Computed values

Task: estimate the PBE result for CoPtNi2 (R3m).
Answer: E_form 0.02 eV/atom

Task: estimate the PBE result for Ga2KSb2Y (Pmm2, orthorhombic) (at 3 GPa).
Answer: distance from Ga to its farthest first-shell neighbor 2.733 angstrom and volume change -9.477 %

Task: estimate the SevenNet-0 (machine-learned potential) result for Sr2TiSnO6 (I4/m) (at 8 GPa).
Answer: volume 12.4 A^3/atom

Task: estimate the MACE-MPA-0+D3(BJ) (machine-learned potential) result for TaNb3Sb4 (Fdd2).
Answer: arithmetic mean of the Voigt and Reuss shear moduli 73.73 GPa, Young's modulus (Voigt–Reuss–Hill average) 192.9 GPa, frequency of the highest optical mode at Γ in the computed cell 251.0 cm^-1 and relative energy vs. Pmm2 ordering 4.248 meV atom⁻¹

Task: estimate the PBEsol result for Al3As2Sb (Imm2, orthorhombic) (+1.6% uniaxial strain along [100]) (remark: doubtful).
Answer: orientationally averaged electronic relative permittivity ε_r,∞ 10.67

Q: What does SevenNet-l3i5 (machine-learned potential) give for fluorite-type cobalt disilicide (Fm-3m, cubic) (-1% biaxial strain in the (001) plane)?
A: The softest optical mode frequency at q = 0 (negative if unstable) is 286.9 cm^-1.

Task: estimate the HSE06 result for BaSe3V (P6_3/mmc, hexagonal) (spins ferromagnetic).
Answer: magnetization M 0.20 μ_B/atom

Q: What does PET-MAD-S 1.6 (machine-learned potential) give for CdHgSTe (Pmm2) (remark: without LO-TO splitting)?
A: The top zone-centre optical mode is 252 cm^-1.

Q: What does PBE give for Ge3Ni4Si (Pm, monoclinic) (+1.5% uniaxial strain along [100])?
A: The DOS within ~0.2 eV of E_F is 0.291 states/eV per atom, the elastic strain energy is 1.366 meV atom⁻¹ and the uniaxial stress (tension positive) is 1.940 GPa.

Task: estimate the HSE06 result for GeSi11 (Pmm2, orthorhombic) (+1% uniaxial strain along [010]).
Answer: calculated direct band gap 1.155 eV

Task: estimate the PBEsol result for HfO2 (P42/nmc) (+1.5% biaxial strain in the (001) plane).
Answer: orientationally averaged electronic relative permittivity ε_r,∞ 5.149
In experiments on unstrained HfO2 (phase not stated), the electronic permittivity is 4 (from refractive index squared).

Task: estimate the PBE result for Ba4KOSb3 (I4/mcm, tetragonal).
Answer: volume 37.1 A^3/atom

Q: What does PBE give for HfMg2O6Sn (R3, rhombohedral)?
A: The volume is 11.6 A^3/atom.

Q: What does PBEsol give for Hf3N2O3 (Cmcm) (-2.25% uniaxial strain along [100])?
A: The calculated direct band gap is 3.404 eV.

Q: What does WC give for silver bismuth sulfide (R-3m, rhombohedral) (+3.6% uniaxial strain along [11-20]) (remark: doubtful: the gap is so narrow that the bands may be crossed or inverted)?
A: The calculated energy gap is 0.11 eV.
Measurements on unstrained AgBiS2 (alloy, Fm-3m) find a band gap of 0.79 eV (photothermal deflection spectroscopy).

Q: What does PBEsol give for CdMg4S5 (R3m, rhombohedral)?
A: The volume is 23.0 A^3/atom.

Task: estimate the PBEsol result for HfSi4W (Amm2, orthorhombic).
Answer: DOS within ~0.2 eV of E_F 0.447 states/eV per atom

Task: estimate the PBEsol result for YGaAlN3 (I4mm) (remark: doubtful).
Answer: hole conductivity effective mass (directional harmonic mean) 0.276 m₀

Task: estimate the PET-MAD-S 1.6 (machine-learned potential) result for Te8WZr (P422, tetragonal).
Answer: volume 30.8 A^3/atom

Task: estimate the MACE-MPA-0 (machine-learned potential) result for AsGa4N2P (P3m1, trigonal) (+0.75% uniaxial strain along [0001]).
Answer: elastic strain energy 0.371 meV atom⁻¹ and uniaxial stress (tension positive) 0.949 GPa

Q: What does PBEsol give for Ge2SiSn (Cm, monoclinic)?
A: The DOS within ~0.4 eV of E_F is 0.088 states/eV per atom.

Task: estimate the LDA result for InGaSSe (Pm) (+1.5% uniaxial strain along [100], other dimensions held).
Answer: calculated direct band gap 0.343 eV

Q: What does PBEsol give for a 2D form of S6Sn2Ti?
A: The conduction band minimum below the vacuum level is 5.92 eV.

Q: What does PBEsol give for wurtzite ZnO (P63mc)?
A: The volume is 11.9 A^3/atom.
Experiment gives it a volume of 11.90 Å³/atom (293 K, diffraction).